PBE predicts that CoNbSi2 (Pmmm) (fixed CoVSi2 cell) has a magnetic moment of 0.0 μB per atom.
r2SCAN gives SrCa3Mn2O8 (P4mm) a magnetic moment of 0.0 μB per atom.
LDA gives ScVCl6 (P-31m) a magnetic moment of 0.2 μB per atom.
PBEsol predicts that CoNiGeSi (Pmm2) (-0.75% uniaxial strain parallel to [100]) has a magnetic moment of 0.1 μB per atom.
r2SCAN+rVV10 predicts that GaFe3O6 (R3) (fixed InFe3O6 cell) has a magnetic moment of 0.5 μB per atom.
optB88-vdW predicts that Mg2CdCu3O6 (P3m1) has a magnetic moment of 0.1 μB per atom.
r2SCAN predicts that Ti2Mn3O8 (Cmce) has a magnetic moment of 0.2 μB per atom.
PBEsol gives TmNiSb (F-43m) a magnetic moment of 0.6 μB per atom.
r2SCAN predicts that YFeNb2O8 (P2/c) has a magnetic moment of 0.0 μB per atom.
PBE gives Mn6Pt5Cu (Pmmm) (-2.4% biaxial strain in the (010) plane, other dimensions held) a magnetic moment of 2.1 μB per atom.
AM05 predicts that HfV (P-6m2) (external pressure of 5 GPa) has a magnetic moment of 0.5 μB per atom.
MS2 predicts that FeRhPdNi (Pmmm) has a magnetic moment of 1.3 μB per atom.
PBEsol gives BaMnPAs (I4/mmm) (external pressure of 1 GPa) a magnetic moment of 0.0 μB per atom.
PBE predicts that EuZn2As2 (P-3m1) has a magnetic moment of 1.4 μB per atom. When it is measured, the saturation moment per atom is 1.4 μB (trigonal, single crystal, 2 K, VSM magnetization).
vdW-DF-C09 predicts that CoNi2Ag3 (Cm) has a magnetic moment of 0.4 μB per atom.
revPBE gives MnCo2Ge (Fm-3m) a magnetic moment of 1.2 μB per atom. As measured, MnCo2Ge (Fm-3m) has a saturation moment per atom of 1.28 μB (L21, spontaneous magnetisation at 4.2 or 5 K).
PBE predicts that Cr8Fe15C6 (Fm-3m) has a magnetic moment of 0.9 μB per atom.
PBE gives rutile VO2 (P42/mnm) (-1.2% equibiaxial strain in (001)) a magnetic moment of 0.3 μB per atom.
PBE gives Co2CuAl2 (I4/mmm) a magnetic moment of 0.5 μB per atom.
LDA predicts that Eu4Ag3InAs4 (P-6m2) (external pressure of 1 GPa) has a magnetic moment of 2.3 μB per atom.
PBE+U predicts that Cs3CrF6 (Fm-3m) has a magnetic moment of 0.3 μB per atom.
r2SCAN predicts that gamma′-Ni2Fe2N has a magnetic moment of 1.4 μB per atom.
revPBE gives L10 FePd (P4/mmm) a magnetic moment of 1.6 μB per atom. In the lab, Fe0.5Pd0.5 (alloy, Fm-3m) shows a saturation moment per atom of 1.604 μB.
revPBE gives antiperovskite Co3ZnN a magnetic moment of 0.6 μB per atom.
PBE+U predicts that Sr5Fe2MoO10 (I4/mmm) has a magnetic moment of 0.7 μB per atom.
r2SCAN predicts that TaV3O8 (Amm2) (+0.5% uniaxial strain parallel to [010]) has a magnetic moment of 0.3 μB per atom.
PBEsol predicts that NbCrPb (P-62m) has a magnetic moment of 0.7 μB per atom.
r2SCAN gives Ag8MnO6 (R-3) a magnetic moment of 0.2 μB per atom.
PBE+U gives AgCrSSe (R3m) a magnetic moment of 0.8 μB per atom.
PBE gives CoFe (R-3m) a magnetic moment of 2.1 μB per atom. Measurements on CoFe (Pm-3m) find a saturation moment per atom of 2.4 μB (nearly complete atomic order).
PBE gives NbFeCoSi (F-43m) (+3% strain along the [110] axis, no transverse cell relaxation) a magnetic moment of 0.5 μB per atom.
rev-vdW-DF2 predicts that MnNiP2S6 (C2) (-3.6% biaxial strain in (001), no Poisson relaxation) has a magnetic moment of 0.3 μB per atom.